First-principles data

When unstrained Ti (P63/mmc) is measured, the volume is 17.64 Å³/atom (diffraction). GFN1-xTB (tight binding) predicts that hexagonal close-packed titanium (biaxially strained by +0.5% in the (0001) plane) has a V/N of 18.4 Å³/atom.